| Crystal | Space group | System | observed | Theory | Remark | Result |
|---|---|---|---|---|---|---|
| NiFeBi$_{2}$O$_{6}$ | #146 | +1.5% axial strain in the [0001] direction | - | PBEsol | - | average DOS within approximately ±0.2 eV of the Fermi level 0.491 states/eV per atom; spin polarisation of the electronic states near the Fermi level -97.28 %; highest spin moment of any atom 1.976 μ_B; total energy per atom referenced to zero strain 0.792 meV/atom; axial stress under uniaxial loading (tensile positive) 1.721 GPa |
| zincblende BN | - | - | formation enthalpy -266.9 kJ/mol (powder, 298.15 K, fluorine bomb calorimetry) | PET-OMAD-S (machine-learned potential) | doubtful: it includes the strain energy of another functional's geometry | ΔE$_{f}$ -1.39 eV per atom |
| Al$_{2}$GaPAs$_{2}$ | #8 | - | - | GFN1-xTB (tight binding) | - | bulk elastic modulus 65 GPa |
| MnMgTe$_{2}$ | #160 | - | - | PBE | not the ground state | average electron effective mass 3.21 mₑ |
| CsScMo2O8 | P-3m1 | +1% uniaxial strain along [1-100] | - | PBE | - | average electron effective mass 1.18 mₑ |
| Ni$_{7}$Pd | #12 | - | - | PET-OMat-S (machine-learned potential) | - | volume per atom 11.4 A^3/atom |
| Ti4O5 | I4/m | at 12 GPa | - | rSCAN | - | average DOS within approximately ±0.2 eV of the Fermi level 0.407 states/eV per atom |
| KMgBi | P4/nmm | - | band gap 0.02 eV (single crystal, 5.2 K, scanning tunnelling spectroscopy) | PBEsol+D3(BJ) | - | theoretical direct gap E$_{g}$,dir 0.726 eV |
| Al$_{2}$NP | #156 | - | - | SevenNet-l3i5 (machine-learned potential) | - | volume per atom 14.7 A^3/atom |
| Cu$_{2}$VTi | #25 | - | - | LDA | doubtful: it includes the strain energy of another functional's geometry | ΔE$_{f}$ 0.16 eV per atom |
| Al$_{3}$AgCo$_{2}$ | #8 | - | - | PBEsol | - | ΔE$_{f}$ -0.20 eV per atom |
| Hf2TiMoC4 | C2/m | -0.5% uniaxial strain along [010] | - | r2SCAN | - | volume per atom 11.2 A^3/atom |
| MnCrBi$_{2}$O$_{6}$ | #15 | - | - | PBE+U | - | ΔE$_{f}$ -1.89 eV per atom |
| rhombohedral LaOF | - | - | - | GW (G0W0 from PBEsol) | - | theoretical band gap 6.88 eV |
| ordered Mo$_{0.75}$W$_{0.25}$Si$_{2}$ | #71 | (010) biaxial strain, ε = +1% | - | r2SCAN | - | cell parameter a 4.580 Å; unit-cell edge length b 7.790 Å; c 9.161 Å; mass per unit volume 7.076 g/cm3; average nearest-neighbor distance ⟨d$_{NN}$⟩ 2.580 Å; distance from silicon to the closest atom in its first coordination shell 2.561 Å |
| LaYTaNbO8 | P2 | - | - | MS2 | - | average electron effective mass 2.29 mₑ |